DFT results

## Y₂Co₂CSi₂ (C2/m, no. 12), pressure: 1.5 GPa
r²SCAN results
volume: 15 Å³ per atom

## Al₃AsSb₂ (P3m1, no. 156), pressure: 1 GPa
PET-OMAD-S (machine-learned potential) results
volume: 27 Å³ per atom

## CB₄Cl₆O (R3m, no. 160)
rVV10 results
volume: 21 Å³ per atom
observed: volume = 22.69 Å³/atom (292 K, diffraction)

## AgHg₂GaSe₄ (I-42m, no. 121)
r2SCAN+D3(BJ) results
volume: 27 Å³ per atom

## MgAgCl₃ (R-3, no. 148)
PET-MAD-S 1.6 (machine-learned potential) results
volume: 22 Å³ per atom

## YSc3Cu4Si4 (C2/m)
BEEF-vdW results
volume: 17 Å³ per atom

## CaIrCoSi₂ (I-4m2, no. 119)
HSE06 results
volume: 16 Å³ per atom

## MgSe (magnesium selenide) (P4₂/mnm, no. 136), biaxially strained by +1.6% in the (100) plane
PBEsol+D4 results
volume: 26 Å³ per atom